First-principles data

Crystal & Symmetry & System & Method & Remark & Result & measured \\
\hline
BaMnO$_2$ & Cmcm & - & GGA-PBEsol & - & heat of formation -2.0 eV atom⁻¹ & - \\
CsGaCdBr$_6$ & P312 & - & r²SCAN & - & theoretical electronic band gap 3.0 eV & - \\
LaNiSb & F-43m & - & DFT-LDA & - & lowest zone-centre optic mode frequency (negative when imaginary) 123.6 1/cm & - \\
In6NP2As3 & P3m1 & - & r²SCAN & - & lowest zone-centre optic mode frequency (negative when imaginary) 29.28 1/cm & - \\
RbNa$_2$TaSe$_4$ & I$\bar{4}$2m & at 8 gigapascals & GGA-PBEsol & without LO-TO splitting & maximum zone-center phonon frequency (no LO-TO splitting) 294 1/cm & - \\
zinc-blende SiGe & - & at 4.5 gigapascals & WC & - & theoretical electronic band gap 0.4 eV & Si0.5Ge0.5 (alloy, amorphous): optical gap 1.45 eV (film, hydrogenated a-Si,Ge:H, about 50 at.% Ge, glow discharge, Tauc plot) \\
LaTlSTe & R3m & - & PBE0 & - & theoretical electronic band gap 2.7 eV & - \\
Ga2SeS & P3m1 & - & BEEF-vdW & without LO-TO splitting & maximum zone-center phonon frequency (no LO-TO splitting) 321 1/cm & GaSe0.5S0.5 (alloy, layered hexagonal, P63/mmc): highest zone-centre phonon 340 cm⁻¹ (Raman spectroscopy) \\
InGa$_5$P$_3$Sb$_3$ & P3m1 & - & r²SCAN & without LO-TO splitting & maximum zone-center phonon frequency (no LO-TO splitting) 356 1/cm & - \\
Y2Mn4Sn3Si & Amm2 & - & GGA-PBEsol & not the ground state & electronic density of states near the Fermi level (within about 0.4 eV) 0.690 states/eV per atom; near-E$_F$ spin polarization -12.06 %; Hill shear modulus 37.38 GPa; Hill-averaged Young's modulus 100.3 GPa; frequency of the highest optical mode at Γ in the computed cell 406.4 1/cm; maximum local spin moment 2.160 Bohr magnetons & - \\
TaHf$_2$W$_3$ & P4/mmm & - & TPSS & - & heat of formation 0.1 eV atom⁻¹ & - \\
delafossite PdCoO2 & R-3m & +1.2% biaxial strain in the (0001) plane & HSE & - & volume 10 A^3/atom & - \\
Al$_2$AsBi & C222 & - & PET-OMat-S (machine-learned potential) & without LO-TO splitting & maximum zone-center phonon frequency (no LO-TO splitting) 340 1/cm & - \\
CuAgZnGeS$_4$ & I$\bar{4}$ & - & PET-OMAD-S (machine-learned potential) & - & lowest zone-centre optic mode frequency (negative when imaginary) 60.45 1/cm & - \\
HfMoSn & I4mm & - & PBEsol+DMFT & - & largest long-lived d-shell local moment in the paramagnetic state 0.067 Bohr magnetons; maximum instantaneous local moment of a d shell 1.751 Bohr magnetons; QP mass enhancement 1.073 & - \\
Ta$_2$MnRu & Fm$\bar{3}$m & - & HSE12 & - & stiffness matrix element C44 133.3 GPa; Voigt-Reuss-Hill Poisson ratio ν$_{VRH}$ 0.273; polycrystalline longitudinal elastic wave velocity v$_l$ 5.682 km/s; v$_t$ (polycrystal) 3.174 km/s; θ$_D$^el 427.5 K & - \\